Calculated properties

Zr2PtCu (P4/mmm) by PBEsol -> average volume per atom 17 Å^3/atom
ordered Ge0.5Si2.5N4 (Pm) by PBE -> average volume per atom 11 Å^3/atom
GaSe (I4/mcm) by PBEsol -> average volume per atom 22 Å^3/atom; vs observed: GaSe (P63/mmc): volume = 24.24 Å³/atom (diffraction)
F6NiRb2 (Fm-3m) by LDA -> average volume per atom 15 Å^3/atom; vs observed: volume = 16.83 Å³/atom (diffraction)
hexagonal Gd2O3 (P-3m1) by SevenNet-0 (machine-learned potential) -> average volume per atom 14 Å^3/atom; vs observed: Gd2O3 (Ia-3): volume = 15.80 Å³/atom (293 K, diffraction)
ordered Ba0.75Ca0.25ZrO3 (P-42m) by LDA -> average volume per atom 14 Å^3/atom
AgAl8AuCu2 (C222) by EAM (force field) (remark: doubtful: it relaxed to a cell whose proportions differ from the given one's by over 8%) -> average volume per atom 17 Å^3/atom
B12Gd (Fm-3m) by PBEsol -> average volume per atom 8 Å^3/atom
Cu2MnPtS4 (Fmm2) by PBEsol -> average volume per atom 17 Å^3/atom
diamond cubic Si by r²SCAN -> average volume per atom 20 Å^3/atom; vs observed: volume = 20.02 Å³/atom (298 K, diffraction)
Ti2CoIrSb2 (P-4m2) by PBEsol -> average volume per atom 18 Å^3/atom
CdSiO3 (C2/m) by MACE-MPA-0 (machine-learned potential) -> average volume per atom 10 Å^3/atom; vs observed: CdSiO3 (P21/c): volume = 12.62 Å³/atom (293 K, diffraction)
L10 NiZn (P4/mmm) by LDA -> average volume per atom 11 Å^3/atom; vs observed: volume = 12.19 Å³/atom (diffraction)
CaSi2Zr (Amm2) by PBE -> average volume per atom 20 Å^3/atom
Pt2AuGa3 (C2) by PET-OMat-S (machine-learned potential) (remark: doubtful: it relaxed to a cell whose proportions differ from the given one's by over 8%) -> average volume per atom 18 Å^3/atom
AlB2-type B2Nb by PBEsol -> average volume per atom 9 Å^3/atom
Sb2SeTe2 (Pm) by PET-OMat-S (machine-learned potential) -> average volume per atom 34 Å^3/atom; vs observed: Sb2SeTe2 (R-3m): volume = 30.32 Å³/atom (302 K, diffraction)
GeSi5 (Pm) by PBEsol -> average volume per atom 20 Å^3/atom
IrSbTe (Pca21) by MACE-MPA-0 (machine-learned potential) -> average volume per atom 23 Å^3/atom
SnSi2Ge3 (Pmn21) by PBEsol -> average volume per atom 23 Å^3/atom
ordered Pt2Si0.5Ge0.5 (Cmmm) by PET-OMAD-S (machine-learned potential) -> average volume per atom 16 Å^3/atom
Bi2InSbTe6 (Pm) by PBE+D3(BJ) -> average volume per atom 32 Å^3/atom
Li (Cmcm) by PET-OMat-S (machine-learned potential) -> average volume per atom 20 Å^3/atom; vs observed: Li (Im-3m): volume = 21.61 Å³/atom (293 K, diffraction)
Sr2InTaO6 (P4/mmm) by MACE-MPA-0 (machine-learned potential) -> average volume per atom 14 Å^3/atom; vs observed: Sr2InTaO6 (C2/m): volume = 13.61 Å³/atom (diffraction)
zinc-blende CdS (F-43m) by MACE-MPA-0 (machine-learned potential) -> average volume per atom 26 Å^3/atom; vs observed: volume = 24.81 Å³/atom (diffraction)
AlBP2 (P-6m2) by rVV10 -> average volume per atom 22 Å^3/atom
BiPd (P63/mmc) by PET-MAD-S 1.6 (machine-learned potential) -> average volume per atom 23 Å^3/atom; vs observed: volume = 22.04 Å³/atom (diffraction)
C12HfSi9Ta2 (P31m) by GFN1-xTB (tight binding) -> average volume per atom 12 Å^3/atom
Ge2NiPd (Pmc2_1) by r²SCAN -> average volume per atom 15 Å^3/atom
hexagonal-diamond Ge by rev-vdW-DF2 -> average volume per atom 24 Å^3/atom; vs observed: Ge (Fd-3m): volume = 22.63 Å³/atom (298 K, diffraction)
Ti2TaPd3SiGe2 (Pm) by SevenNet-0 (machine-learned potential) -> average volume per atom 16 Å^3/atom
Cu3Al (Pmmn) by EAM (force field) -> average volume per atom 12 Å^3/atom